- hexagonal HfZrN2 [P-6m2, No. 187], neutral Hf monovacancy, 36-atom simulation cell: PBEsol average displacement of first-nearest-neighbor atoms away from the defect site 0.109 Å, displacement d_max of the most displaced host atom 0.114 Å
- orthorhombic ZrAs2 (zirconium diarsenide) [Pnma, No. 62]: TPSS (remark: doubtful: it includes the strain energy of another functional's geometry) formation energy per atom -0.92 eV/atom
- orthorhombic ScBiO2Se [Cmcm, No. 63]: SevenNet-0 (machine-learned potential) formation energy per atom -1.96 eV/atom
- monoclinic Bi4S3Te3(010) [Cm, No. 8], 4.2 Å thick film: RPBE+D3 computed direct gap Eg,dir 1.502 eV; vs lab value: bulk Bi2Te1.5S1.5 (alloy, R-3m): band gap 0.2 eV (ARPES at 10-80 K)
- layered LiMoO2(11-20) [R-3m, No. 166], 5.5 Å thick film: LDA electron affinity 3.23 eV
- cubic NiS (nickel monosulfide) [Fm-3m, No. 225], (001) slab, 9.3 Å thick film: PBEsol mean nearest-neighbour (NN) spacing 2.240 Å, geometric slab thickness excluding atomic radii 7.344 Å, shortest nearest-neighbor distance 2.212 Å
- tetragonal strontium hafnium oxide(100), 5.7 Å thick film: PBEsol electron affinity 1.76 eV
- rutile ZnF2 [P42/mnm], neutral F interstitial, 24-atom cell: r2SCAN total spin moment ms of the cell 1 μB, largest local spin magnetic moment μ_spin 0.460 μB
- SnO2, (001) film, about 8 Å thick, with S for the outermost O: PBEsol electron affinity 5.77 eV
- Ga3Ge2 [R-3m], (10-11) surface, 10.5 Å film: PBE mean nearest-neighbour (NN) spacing 2.692 Å, geometric slab thickness excluding atomic radii 8.697 Å, shortest nearest-neighbor distance 2.605 Å
- rhombohedral ZrNCl (zirconium chloronitride) [R-3m, No. 166], two-dimensional (2D) nanosheet, 2 layers thick: PBE+D3(BJ) conduction-band effective mass 0.57 m_e
- hexagonal TaNbVC3 [P-6, No. 174]: PBEsol D(E) averaged from about 0.4 eV below to about 0.4 eV above EF 0.507 states/eV per atom
- MoSeTe [P-6m2], neutral Se-on-Te antisite, 24-atom cell, from the pure elements: r2SCAN+rVV10 (remark: doubtful: it includes the strain energy of another functional's geometry) E_form -0.78 eV
- NaBiTe2 [R-3m], (11-20) surface, 6.8 Å film: PBE ionization potential 4.50 eV
- monoclinic IrCoSi2 [P21, No. 4], neutral Si on the Co site, 32-atom supercell, referenced to the pure elements: RPBE (remark: doubtful: it includes the strain energy of another functional's geometry) E_form 3.96 eV
- PbBr2 [P63mc], sheet, 3 layers: rVV10 (remark: doubtful) harmonic mean of the directional hole effective masses 2.399 m_e
- PtSeS [P3m1], neutral Pt vacancy (next to 6 S), 36-atom cell, from the pure elements: vdW-DF-cx (remark: doubtful: it includes the strain energy of another functional's geometry) E_form 3.72 eV
- gamma′-TiCo3(111), 4.1 Å thick film: r2SCAN (remark: doubtful) magnetization M 0.77 μB per atom
- cubic KNaNiF6 [F-43m, No. 216]: PBE cell volume per atom 14.4 Å³/atom
- SrPbF4 [R-3m], (11-20) surface, 8.3 Å film: PBE ionization potential 6.04 eV
- orthorhombic PtSi [Pnma]: LDA (VWN) D(E) averaged from about 0.4 eV below to about 0.4 eV above EF 0.236 states/eV per atom
- WNbSi4 [C2/m], neutral W-on-Nb antisite, 36-atom cell, from the pure elements: r2SCAN (remark: doubtful: it includes the strain energy of another functional's geometry) E_form 0.48 eV
- monoclinic ZrTi3O8 [Pm, No. 6]: r2SCAN lattice parameter a 6.040 Å, b lattice parameter 3.799 Å, lattice constant c 9.194 Å
- monoclinic CuAl7 [P2/m, No. 10], Ga on the Al site (site 2 of 5), 1 of 28 replaced: PBEsol lattice parameter a 4.851 Å, b lattice parameter 2.841 Å, lattice constant c 9.133 Å, mean dopant–neighbour distance over the 12 closest atoms 2.841 Å, atomic volume change ΔΩ/Ω0 0.044 %
- SiO2 (silicon dioxide), (001) thin film, around 9 Å in thickness: SCAN electron affinity 4.49 eV
- monoclinic Hf3CN2 [C2/c, No. 15], O on the N site (site 1 of 2), 1 of 12 replaced: r2SCAN+D3(BJ)-ATM (remark: doubtful: it includes the strain energy of another functional's geometry) substitutional energy -1.20 eV
- PbSnSeTe [R3m], (11-20) surface, 6.6 Å film: LDA electron affinity 4.31 eV
- orthorhombic Hf3TiO8 [Immm, No. 71]: PBE εs 68.1
- wurtzite carborundum(11-20), hydrogen-terminated film, 6.2 Å thick: PBE+D3(BJ) electron affinity 1.82 eV
- PtPdGeSi [Pmc21], (010) surface, 6.2 Å film: vdW-DF-cx D(E) averaged from about 0.2 eV below to about 0.2 eV above EF 0.507 states/eV per atom
- trigonal La3TiAl2O9 [P-3m1, No. 164]: PBEsol (remark: doubtful) D(E) averaged from about 0.4 eV below to about 0.4 eV above EF 0.240 states/eV per atom, electron spin polarization in an energy window around EF 70.28 %
- monoclinic Hg2Zn3S4Se [Cm, No. 8]: r2SCAN lattice parameter a 6.892 Å, b lattice parameter 3.979 Å, lattice constant c 16.68 Å